formula; space group; system; functional; remark; result; observed
monoclinic AgW₃Ta; Cm, #8; -; PBEsol; -; volume 16.2 Å³/atom; -
AgCuTa2O6; R32; -; PBEsol; -; hole mass (harmonic mean over directions) 3.036 m_e; -
TaTiO4; Pmmm; -; r2SCAN; -; net magnetic moment 0.11 μB/atom; -
Pb2HfSnO6; P4/mmm; -; SevenNet-0 (machine-learned potential); -; lowest optical phonon at the zone centre (negative if imaginary) -109.3 cm⁻¹; -
SnZrS₂Se₂; -; nanosheet, both in-plane lattice constants changed by +1.5%; HSE06; -; computed smallest direct gap 1.058 eV; -
trigonal AlInScN₃; P3m1, #156; +1% (0001) biaxial strain; PET-OMAD-S (machine-learned potential); -; "energy relative to the unstrained cell 3.068 meV/atom; mean in-plane stress, positive in tension 4.524 GPa"; -
VRh2Sn; I4/mmm; +0.5% biaxial strain in the (001) plane; r2SCAN; -; strain normal to the (001) plane -0.533 %; -
cubic PdCdLi₂; Fm3̄m, #225; -; r2SCAN; without LO-TO splitting; highest zone-center phonon frequency 400 cm-1; -
Rb2MoO4; C2/m; +2.25% uniaxial strain along [100], other dimensions held; PBE; -; "hole mass (harmonic mean over directions) 4.424 m_e; uniaxial stress, positive in tension 0.802 GPa"; -
trigonal VW₃S₇Se; P3m1, #156; -; PBE+D3(BJ); -; "density of states within about 0.4 eV of the Fermi level 0.174 states/eV per atom; spin polarisation near the Fermi level -23.34 %; largest spin moment on one atom 0.672 μB"; -
monoclinic AlGaInN₃; Cm, #8; uniaxially strained by +3% along [100], zero transverse strain; PBE; -; "mean distance to the nearest neighbour 1.988 Å; shortest distance from Ga to its first shell of neighbours 1.979 Å; longest distance from Ga to its first shell of neighbours 2.059 Å"; -
cubic ReWSr₂O₆; Fm3̄m, #225; -; PBEsol; -; "density 8.631 g/cm³; mean distance to the nearest neighbour 2.128 Å; lattice constant a 7.902 Å; mean distance from the W site to its 6 nearest neighbours 1.957 Å"; -
monoclinic VNb₂TaO₁₀; Pm, #6; -2.4% uniaxial strain parallel to [010]; HSE06; -; computed smallest direct gap 3.229 eV; -
rhombohedral LuY₃O₆; R3, #146; +2.4% (0001) biaxial strain; PBEsol; -; computed smallest direct gap 3.874 eV; -
trigonal ordered Ge₀.₆₂₅Si₀.₃₇₅; P3m1, #156; -3.6% uniaxial strain parallel to [0001]; PBE; -; volume 22.0 Å³/atom; -
tetragonal SnSi₅Ge₆; P4̄m2, #115; +2.25% [110]/[001] shear strain; GFN1-xTB (tight binding); -; "energy relative to the unstrained cell 1.530 meV/atom; shear stress 0.913 GPa"; -
monoclinic CoIrMn₂; C2/m, #12; under an applied pressure of 5 GPa; PBEsol; not the ground state; "density of states within about 0.2 eV of the Fermi level 1.446 states/eV per atom; mean Fermi velocity 2.870 10⁵ m/s; spin polarisation near the Fermi level -9.49 %; largest spin moment on one atom 0.370 μB"; -
tetragonal ZrSi₃O₈; P4̄m2, #115; +3% (001) biaxial strain; PBEsol; -; mean in-plane stress, positive in tension 2.813 GPa; -
rhombohedral GaInSeTe; R3m, #160; -; RPBE+D3; -; hole mass (harmonic mean over directions) 0.154 m_e; -
tetragonal Hf₅PbBa₄O₁₅; P4/mmm, #123; -; MACE-MPA-0 (machine-learned potential); -; lowest optical phonon at the zone centre (negative if imaginary) -73.22 cm⁻¹; -
orthorhombic TlCsBrF₂; Imm2, #44; uniaxially strained by +2% along [001], zero transverse strain; PBE; -; "energy relative to the unstrained cell 0.838 meV/atom; uniaxial stress, positive in tension 0.459 GPa"; -
rhombohedral AlScO₃; R3̄c, #167; -; PBEsol; -; "lowest optical phonon at the zone centre (negative if imaginary) -203.7 cm⁻¹; mean electronic relative permittivity 4.617; long-wavelength refractive index (mean over directions) 2.149; birefringence (extraordinary less ordinary index) -0.087"; -
monoclinic ordered In₀.₅Ga₁.₅O₃; Cm, #8; -2% (010) biaxial strain; LDA; -; mean electron effective mass 0.20 m_e; -
rhombohedral Na₃SbSeS₃; R3m, #160; -1.5% (0001) biaxial strain; mBJ; -; computed band gap 2.62 eV; -
monoclinic ordered Ga₁.₅Al₀.₅O₃; Cm, #8; -1.5% (001) biaxial strain; PBEsol; -; "lattice constant a 11.97 Å; lattice constant b 2.961 Å; lattice constant c 5.829 Å; density 5.500 g/cm³; mean distance to the nearest neighbour 1.849 Å; shortest distance from Ga to its first shell of neighbours 1.827 Å"; -
C; -; nanosheet, +0.5% in-plane uniaxial strain perpendicular to the shortest lattice vector; AIREBO (force field); -; "energy relative to the unstrained cell 0.575 meV/atom; uniaxial stress, positive in tension 1.486 N/m"; -
trigonal ZrSiO₄; P3̄m1, #164; -; RPBE; -; volume 23.2 Å³/atom; ZrSiO4 (I41/amd): volume 10.95 Å³/atom (diffraction)
tetragonal Hf₂BiKO₆; P4/mmm, #123; -; PBE; -; mean electron effective mass 0.45 m_e; -
trigonal ordered Sn₀.₄₃₇₅Ge₀.₁₂₅Si₀.₄₃₇₅; P3m1, #156; under an applied pressure of 4 GPa; PBEsol; -; density of states within about 0.4 eV of the Fermi level 0.170 states/eV per atom; -
hexagonal La₂O₃; P6/mmm, #191; -1% (0001) biaxial strain; PBEsol; -; "lowest optical phonon at the zone centre (negative if imaginary) 77.97 cm⁻¹; mean electronic relative permittivity 3.748; long-wavelength refractive index (mean over directions) 1.936"; "unstrained La2O3 (P-3m1): electronic permittivity 4 (from refractive index squared); unstrained La2O3 (phase not stated): refractive index 1.88 (at 525 nm, approximate, for 500-550 nm)"
1T-HfTe2; P-3m1; -; rev-vdW-DF2; -; "density of states within about 0.2 eV of the Fermi level 0.286 states/eV per atom; mean Fermi velocity 4.593 10⁵ m/s"; -
rhombohedral SiC₄; R3m, #160; at the lattice parameters of GeC₄; PBE; -; computed band gap 0.98 eV; -